First-principles data

Mg2TiAu2Ga2 (space group R-3m) | DFT-r2SCAN | density: 8.352 g/cm³ | mean distance to the nearest neighbour: 2.665 Å | lattice constant a: 4.344 Å | lattice constant c: 22.98 Å | mean distance from the Ti site to its 14 nearest neighbours: 2.951 Å
C5H5ClIAs (space group P21/m) | r2SCAN+D3(BJ)-ATM (remark: doubtful) | hole mass (harmonic mean over directions): 3.110 m_e
In3B5N5P3 (space group P3m1) | optB88-vdW | theoretical band gap: 0.0 eV
InSbSe2 (space group P4/mmm) | DFT (LDA) (remark: doubtful: it includes the strain energy of another functional's geometry) | formation energy: -0.3 eV/atom
Cs3MoO3H3 (space group R3), uniaxial ε_[1-100] = +2%, ε⊥ = 0 | DFT-r2SCAN | electron effective mass: 1.17 m_e
SrIrPb (space group P4/nmm), at 4 gigapascals | PBEsol+SOC | theoretical band gap: 0.0 eV
CsRbH2Cl4 (space group I422) | DFT-PBEsol (remark: without LO-TO splitting) | highest zone-center phonon: 1030 cm-1
Nb2Ir2GaBi (space group I-42d), on the lattice of Nb2Co2GaBi | DFT-r2SCAN | elastic constant C33: 425.9 GPa | elastic constant C44: 93.57 GPa | Poisson's ratio (Hill average): 0.378 | longitudinal speed of sound in a polycrystal: 5.634 km/s | transverse speed of sound in a polycrystal: 2.492 km/s | elastic Debye temperature: 326.1 K
MgCdTe2 (space group P-4m2) | WC | volume: 34 Å³/atom
GeTiO3 (space group P4mm), at 4 gigapascals | DFT-r2SCAN | hole mass (harmonic mean over directions): 0.591 m_e
C12H12S4 (space group P21/c), at 2 gigapascals | DFT (LDA) | electron effective mass: 6.78 m_e
NbPt2Se4STe (space group Cm) | DFT-r2SCAN | formation energy: -0.5 eV/atom
Sn4Ge5Si5 (space group R3m), (0001) biaxial strain, ε = +1% | vdW-DF2 | volume: 29 Å³/atom
C10H4Cl2N2S (space group P-1), at 6 GPa | DFT (LDA) (remark: doubtful) | hole mass (harmonic mean over directions): 0.935 m_e
BaAg2AlTe4 (space group I-42m), on the lattice of BaAg2AlSe4 | DFT-HSE06 | theoretical band gap: 0.0 eV
manganese disilicide (space group Fm-3m) | DFT-PBEsol | lowest optical phonon at the zone centre (negative if imaginary): 288.1 cm⁻¹
Co5Pd4Ni (space group P3m1), ε_[1-100] = -1%, uniaxial | DFT-PBEsol | lattice constant a: 2.597 Å | lattice constant c: 20.82 Å | density: 10.56 g/cm³ | mean distance to the nearest neighbour: 2.501 Å | shortest distance from Ni to its first shell of neighbours: 2.428 Å | longest distance from Ni to its first shell of neighbours: 2.624 Å
In2Al5P6As (space group R3m), (11-20) biaxial strain, ε = -0.75% | DFT-r2SCAN | volume: 22 Å³/atom
strontium aluminum niobate (space group P4/mmm), ordered P4/mmm structure with 33% unlike-atom pairs | DFT-HSE06 | volume: 12 Å³/atom
TiNi3 (space group P21/m) | MEAM (force field) | elastic Debye temperature: 442.7 K
Ba2LaNbO6 (space group C2/m), ε_[010] = +3%, uniaxial | DFT-HSE06 | volume: 16 Å³/atom [experiment: unstrained Ba2LaNbO6 (C2/m): volume = 15.61 Å³/atom (300 K, diffraction)]
Ag2CuSn (space group P3m1) | PET-OMat-S (machine-learned potential) | elastic constant C44: 10.58 GPa | Poisson's ratio (Hill average): 0.439 | longitudinal speed of sound in a polycrystal: 3.139 km/s | transverse speed of sound in a polycrystal: 1.037 km/s | elastic Debye temperature: 132.6 K
Rb2InBiCl6 (space group Fm-3m) | DFT-HSE06 | volume: 37 Å³/atom
Y8P4TeSe3 (space group Imm2), at 1 GPa | SG4 | volume: 23 Å³/atom
RhPd3 (space group Cmmm) | MS0 | density of states within about 0.2 eV of the Fermi level: 1.556 states/eV per atom | mean Fermi velocity: 2.930 10⁵ m/s
NbMo2Pt2Ge6 (space group Cm) | DFT-r2SCAN | volume: 16 Å³/atom
IrZn2Cu4 (space group R3m) | DFT-PBEsol | volume: 13 Å³/atom
HfZrB (space group P2/m), +1.6% biaxial strain in the (001) plane, other dimensions held | DFT-r2SCAN | mean distance to the nearest neighbour: 2.495 Å | shortest distance from Zr to its first shell of neighbours: 2.534 Å | longest distance from Zr to its first shell of neighbours: 3.304 Å
Ni5Li2Sn (space group I4/mmm) | DFT-PBEsol | bulk modulus: 116 GPa
Au3Ga (space group Immm) | optB86b-vdW | volume: 17 Å³/atom
silver gallium telluride (space group P-4m2) | DFT-r2SCAN | lattice constant a: 4.336 Å | lattice constant c: 6.531 Å | density: 5.853 g/cm³ | mean distance to the nearest neighbour: 2.691 Å [experiment: AgGaTe2 (chalcopyrite, I-42d): density = 6.05 g/cm³ (X-ray)]
SrCr4Se8 (space group R-3m), ferromagnetic | DFT-HSE06 | magnetic moment: 0.8 μB/atom